DFT results

crystal & space group & system & theory & remark & volume [Å3/atom] & observed \\
\hline
tetragonal Pb$_{2}$HfTiO$_{6}$ & P4mm, No. 99 & - & MACE-MPA-0 (machine-learned potential) & - & 14.0 & - \\
beta-trisilicon tetranitride & P6$_{3}$/m, No. 176 & biaxially strained by -0.5% in the (0001) plane & DFT-PBEsol & - & 10.4 & unstrained Si3N4 (P63/m): volume 10.39 Å³/atom (150 K, diffraction) \\
trigonal Fe$_{3}$Co$_{4}$Ni$_{2}$Ga$_{3}$ & P$\bar{3}$m1, No. 164 & - & DFT-PBE & - & 11.8 & - \\
rock-salt CaSe & Fm-3m & - & DFT-PBE & - & 26.4 & - \\
trigonal Zn$_{6}$Te$_{5}$O & P31m, No. 157 & - & DFT (r2SCAN) & - & 25.0 & - \\
w-boron nitride & - & biaxially strained by -1% in the (10$\bar{1}$0) plane & DFT-PBEsol & - & 5.8 & unstrained BN (F-43m): volume 5.91 Å³/atom (diffraction) \\
monoclinic SnGeSi$_{6}$ & Cm, No. 8 & Cm ordering, 50% unlike pairs & PET-OMat-S (machine-learned potential) & - & 22.4 & - \\
orthorhombic HfTi$_{3}$N$_{2}$ & Pmn2$_{1}$, No. 31 & biaxially strained by +1.2% in the (001) plane & DFT (r2SCAN) & - & 13.2 & - \\
tetragonal Mn$_{2}$Cu$_{3}$Ni$_{3}$ & P4mm, No. 99 & - & DFT-PBEsol & - & 11.3 & - \\
tetragonal PbAl$_{2}$ZrO$_{6}$ & P4/mmm, No. 123 & external pressure of 12 GPa & DFT-PBEsol & - & 9.7 & - \\
InGe2SbSe5 & P3m1 & - & rev-vdW-DF2 & - & 24.6 & - \\
Fe2PtPd3Ni2 & Pmm2 & -0.8% biaxial strain in the (001) plane & SevenNet-l3i5 (machine-learned potential) & - & 13.5 & - \\
CuCdSn2O4 & Amm2 & - & MACE-MPA-0 (machine-learned potential) & doubtful: it relaxed to a cell whose proportions differ from the given one's by over 8% & 18.5 & - \\
hexagonal NaZnCO$_{3}$F & P$\bar{6}$m2, No. 187 & - & PBE+D3 & - & 11.6 & - \\
LiHfZr2 & Pmm2 & at 1.5 GPa & CHGNet 0.3.0 (machine-learned potential) & - & 21.3 & - \\
orthorhombic NbMoCSi & Pmm2, No. 25 & - & DFT (r2SCAN) & - & 13.7 & - \\